First-principles data

| crystal | space group | case | method | remark | result | expt. |
|---|---|---|---|---|---|---|
| Sr2Hf3O8 | P-1 | - | Meep, on r2SCAN with the gap of HSE06 | - | efficiency of a flat lens's zone at 365 nm 57 % | - |
| Ag2MgSiSe3S | Cm | - | r2SCAN meta-GGA | - | net magnetic moment 0.00 μB per atom | - |
| GdNiO2 | C2/m | - | r2SCAN+DMFT at 600 K with no U on the anions, paramagnetic, at long wavelengths | - | long-wave refractive index by DMFT 2.11 | - |
| K6PbSe4 | P63mc | - | r2SCAN+rVV10 | - | static dielectric constant 7.9 | - |
| TiAl4C4 | P-3m1 | - | r2SCAN meta-GGA | - | volume 11.1 Å³ per atom | - |
| DyYO3 | C2 | - | r2SCAN meta-GGA | 4f levels left out | theoretical least direct gap 4.62 eV | - |
| Ti3Mo13 | Amm2 | - | r2SCAN+rVV10 | - | net magnetic moment 0.00 μB per atom | - |
| ordered Ga0.5Al0.5As0.5P0.5 | R3m | temperature: 600, bands: hse06, carriers: holes, doping: 19 | perturbation theory (r2SCAN) | - | electronic permittivity, as AMSET was given it 9.0 | - |
| KSrNb2O6F | Ima2 | temperature: 300 | Boltzmann equation in the hybrid HSE06 | - | mean lattice thermal conductivity in HSE06 at 300 K 2.05 W/(m K); lattice thermal conductivity in its worst direction at 300 K by the Boltzmann equation in HSE06 1.71 W/(m K); ratio of the best direction's lattice thermal conductivity to the worst's at 300 K by the Boltzmann equation in HSE06 1.48; mean width of the phonons, as a share of their frequency, at 300 K by the Boltzmann equation in HSE06 4.25 %; share of the lattice thermal conductivity that is tunnelling between modes at 300 K by the Boltzmann equation in HSE06 36.29 % | - |
| simple cubic As | - | - | r2SCAN+rVV10 | - | bulk modulus 89 GPa | As (R-3m): bulk modulus 59 GPa |
| U2RuGa8 | P4/mmm | - | r2SCAN meta-GGA | - | volume 18.6 Å³ per atom | volume 18.53 Å³/atom (diffraction) |
| YInTe3 | Cmc21 | - | HSE06+D3 | with a line 84% as strong at 141 cm⁻¹ | frequency of the strongest infrared line in HSE06 162 cm⁻¹ | - |